DFT results

Formula & Space group & Case & expt. & Method & Remark & Result \\
\hline
orthorhombic ordered In₀.₅Al₀.₅As₀.₂₅Sb₀.₇₅ & Pmm2, no. 25 & biaxial ε∥ = +1.6%, (100) plane & - & HSE06 & - & computed VBM–CBM gap 0.69 eV \\
Li3P & P6/mmm & - & - & PBEsol & doubtful & lowest q = 0 optical phonon frequency ν_opt (minus sign if imaginary) 66.86 cm-1 \\
cubic perovskite strontium cobaltite & - & - & a = 3.829 Å (cubic perovskite), density 5.605 g/cm³ (perovskite, from unit-cell volume) & PBE & - & unit-cell parameter a 3.832 Å; density ρ 5.743 g/cc; average distance from each atom to its closest neighbor 2.075 Å; shortest Sr–X distance (X in the first shell) 2.709 Å; maximum distance from Sr to its first-shell neighbors 2.709 Å \\
TiSi3C3Sn & P3m1 & - & - & PBE & - & magnetic moment 0.02 Bohr magnetons per atom \\